Compound & Space group & Case & Theory & Remark & Result & lab value \\
\hline
InAl2Sb3 & I-4m2 & - & GGA-PBEsol & - & atomic volume 31.0 Å³ per atom & - \\
lithium aluminum disulfide & P3m1, #156 & - & PET-OMat-S (machine-learned potential) & without LO-TO splitting & highest phonon wavenumber at q = 0 (without LO–TO splitting) 554 cm^-1 & - \\
Cs2LiGaH4F2 & C2/m, #12 & -1% uniaxial strain along [001] & GGA-PBEsol & - & CBM effective mass 0.59 m₀ & - \\
HfZr2SiO8 & Pmmm, #47 & at 7.5 GPa & r²SCAN & - & CBM effective mass 0.64 m₀ & - \\
TlGaSeTe & P6_3mc, #186 & - & r²SCAN+rVV10 & doubtful & electronic density of states near the Fermi level (within about 0.2 eV) 0.053 states/eV per atom & - \\
Zr5C3Si2 & R-3m, #166 & at 3 GPa & GGA-PBE & doubtful: the average over energy may be far from the value at the Fermi level itself, and can even change the other way & electronic density of states near the Fermi level (within about 0.2 eV) 0.279 states/eV per atom & - \\
HfGe4SiN8 & C2/m, #12 & - & rev-vdW-DF2 & - & direction-averaged hole mass mh (harmonic mean) 0.398 m₀ & - \\
ordered Mo0.75W0.25Si2 & Immm, #71 & +1% biaxial strain in the (010) plane & r²SCAN & - & a 4.580 Å; lattice constant b 7.790 Å; unit cell dimension c 9.161 Å; theoretical density 7.076 g cm⁻³; average nearest-neighbor distance ⟨dNN⟩ 2.580 Å; min. Si–1NN distance 2.561 Å & - \\
Bi2InSbTe6 & R3m, #160 & - & PBE+D3(BJ) & - & a 4.327 Å; unit cell dimension c 59.51 Å; theoretical density 7.334 g cm⁻³; average nearest-neighbor distance ⟨dNN⟩ 3.041 Å; min. Te–1NN distance 2.915 Å; maximum first-shell bond length around tellurium 3.242 Å & - \\
vacancy-ordered double perovskite cesium hexachlorostannate & Fm-3m, #225 & +2.4% biaxial strain in the (001) plane & r²SCANh & - & theoretical band-gap energy 3.96 eV & unstrained Cs2SnCl6 (vacancy-ordered double perovskite, Fm-3m): band gap = 3.9 eV \\
herzenbergite (tin monosulfide) & - & - & rev-vdW-DF2 & - & atomic volume 24.6 Å³ per atom & volume = 24.31 Å³/atom (diffraction) \\
SnSSe & P-3m1, #164 & +0.5% biaxial strain in the (0001) plane & GW (G0W0@PBE) & - & theoretical band-gap energy 1.26 eV & SnSSe (alloy, P-3m1): band gap = 1.59 eV (nanostructure, diffuse reflectance) \\
Li2TaPO6 & R3, #146 & - & GGA-PBE & - & CBM effective mass 1.23 m₀ & - \\
A-type Lu2O3 & P-3m1 & +0.75% biaxial strain in the (0001) plane & PBE+D3 & without LO-TO splitting & highest phonon wavenumber at q = 0 (without LO–TO splitting) 516 cm^-1 & unstrained Lu2O3 (Ia-3): highest zone-centre phonon = 612 cm⁻¹ (Raman) \\
bixbyite gadolinium oxide & - & - & PBEsol+U & - & largest atomic spin magnetic moment 6.848 Bohr magnetons & - \\
ZrSnSe4 & - & sheet, +2.4% biaxial strain in its plane & GGA-PBEsol & without LO-TO splitting & highest phonon wavenumber at q = 0 (without LO–TO splitting) 232 cm^-1 & - \\
intermetallic MnPtPdNi & Pmmm, #47 & on the lattice of MnCoPdNi & DFT-LDA & - & magnetic moment 1.04 Bohr magnetons per atom & - \\
Li4CoCuIn2 & R3m & -0.75% biaxial strain in the (11-20) plane & GGA-PBEsol & - & (11-20) out-of-plane strain 0.432 % & - \\
lithium zinc thiophosphate & I-4, #82 & at 1 GPa & PET-OMat-S (machine-learned potential) & without LO-TO splitting & highest phonon wavenumber at q = 0 (without LO–TO splitting) 533 cm^-1 & - \\
cesium strontium iodide & Pm-3m, #221 & - & GGA-PBE & - & theoretical density 3.673 g cm⁻³; average nearest-neighbor distance ⟨dNN⟩ 3.507 Å; a 6.478 Å; avg. NN distance at the Sr site (6 neighbors) 3.239 Å & CsSrI3 (Cmcm): density = 4.25 g/cm³ (single crystal, Eu-doped) \\
A15 Ti3Sb & - & - & r²SCAN & - & electronic density of states near the Fermi level (within about 0.2 eV) 1.596 states/eV per atom & - \\
In2Ga2As3Sb & R3m, #160 & +1.5% uniaxial strain along [0001], other dimensions held & SevenNet-l3i5 (machine-learned potential) & - & strain energy per atom 1.683 meV per atom; σ_uniaxial (tensile > 0) 1.268 GPa & - \\
CoNi3Ge2Si2 & Pm, #6 & - & GGA-PBE & - & atomic volume 12.9 Å³ per atom & - \\
VS2 & - & sheet, -1.5% uniaxial strain along a shortest lattice vector & GGA-PBEsol & - & workfunction 5.98 eV & - \\
intermetallic PdNi2 & P-3m1, #164 & +1% uniaxial strain along [0001] & GGA-PBEsol & doubtful & spin polarization ratio near the Fermi energy -76.55 % & - \\
B6N5P & P-6m2, #187 & - & PBE+D3(BJ) & - & a 2.653 Å; unit cell dimension c 20.01 Å; theoretical density 2.259 g cm⁻³; average nearest-neighbor distance ⟨dNN⟩ 1.531 Å & - \\
manganese molybdenum oxide (Mn2MoO6) & P4_2/mnm, #136 & - & r²SCAN & - & magnetic moment 0.89 Bohr magnetons per atom & - \\
cubic LaAlO3 & Pm-3m & +3% uniaxial strain along [110] & PBE+D3 & - & atomic volume 11.1 Å³ per atom & unstrained LaAlO3 (Pm-3m): volume = 11.11 Å³/atom (diffraction) \\
AlCu & P4/mmm & +2% biaxial strain in the (110) plane, other dimensions held & PET-OMAD-S (machine-learned potential) & doubtful: it relaxed to a cell whose proportions differ from the given one's by over 8%; without LO-TO splitting & highest phonon wavenumber at q = 0 (without LO–TO splitting) 235 cm^-1 & - \\
FePtNi2 & Cmmm & - & MACE-MPA-0 (machine-learned potential) & - & atomic volume 12.7 Å³ per atom & - \\
KCNSe & Pbcm & - & LAK & - & ΔHf -0.49 eV per atom & - \\
ordered NiGe0.5Si0.5 & P2_1/m, #11 & - & DFT-LDA & - & atomic volume 12.1 Å³ per atom & - \\